## NbMo$_3$S$_8$ [P$\bar{6}$m2], +1.5% biaxial strain in the (0001) plane
PBE+D3(BJ) results
remark: doubtful
density of states within about 0.4 eV of the Fermi level: 0.190 states/eV per atom

## ordered W$_{0.5}$Mo$_{0.5}$S$_{1.5}$Se$_{0.5}$ [Cm], +0.75% biaxial strain in the (100) plane
SevenNet-0+D3(BJ) (machine-learned potential) results
energy relative to the unstrained cell: 1.593 meV/atom
mean in-plane stress, positive in tension: 1.885 GPa

## TiVGe$_2$ [Pmmm]
GGA-PBEsol results
longest distance from Ge to its first shell of neighbours: 2.929 Å

## Pt$_3$Ag$_2$Cu$_7$ [P$\bar{4}$m2]
PET-OMat-S (machine-learned potential) results
formation energy: -0.1 eV/atom

## alpha-Mg, +3% biaxial strain in the (10-10) plane
GGA-PBE results
remark: doubtful
energy relative to the unstrained cell: 8.746 meV/atom

## Sn$_3$PtS$_7$Se [R3m], +1% uniaxial strain along [0001]
PET-OMAD-S (machine-learned potential) results
volume: 23 Å³/atom

## PdNiGeSi [Pm], +3% biaxial strain in the (001) plane
SevenNet-0 (machine-learned potential) results
remark: doubtful: it relaxed to a cell whose proportions differ from the given one's by over 8%
energy relative to the unstrained cell: 9.120 meV/atom
mean in-plane stress, positive in tension: 3.245 GPa

## NiAs-type NiTe [P63/mmc], -1.5% biaxial strain in the (0001) plane, other dimensions held
GGA-PBEsol results
lowest optical phonon at the zone centre (negative if imaginary): 116.4 cm⁻¹

## AuCu$_2$Sn [P$\bar{6}$m2]
GGA-PBEsol results
formation energy: 0.1 eV/atom

## ordered Na$_{0.5}$Li$_{0.5}$Ba$_3$N [P$\bar{6}$m2], +1% biaxial strain in the (0001) plane
MACE-MPA-0 (machine-learned potential) results
energy relative to the unstrained cell: 0.604 meV/atom
mean in-plane stress, positive in tension: 0.219 GPa

## YNbO$_4$ [P$\bar{4}$m2], at 4 GPa
GW (G₀W₀@PBE) results
calculated band gap: 2.8 eV
experiment: YNbO4 (monoclinic fergusonite, C2/c) at ambient pressure: band gap = 4.55 eV (powder, UV-vis diffuse reflectance)

## CaAl2S4, sheet
GGA-PBEsol results
ionization potential: 5.4 eV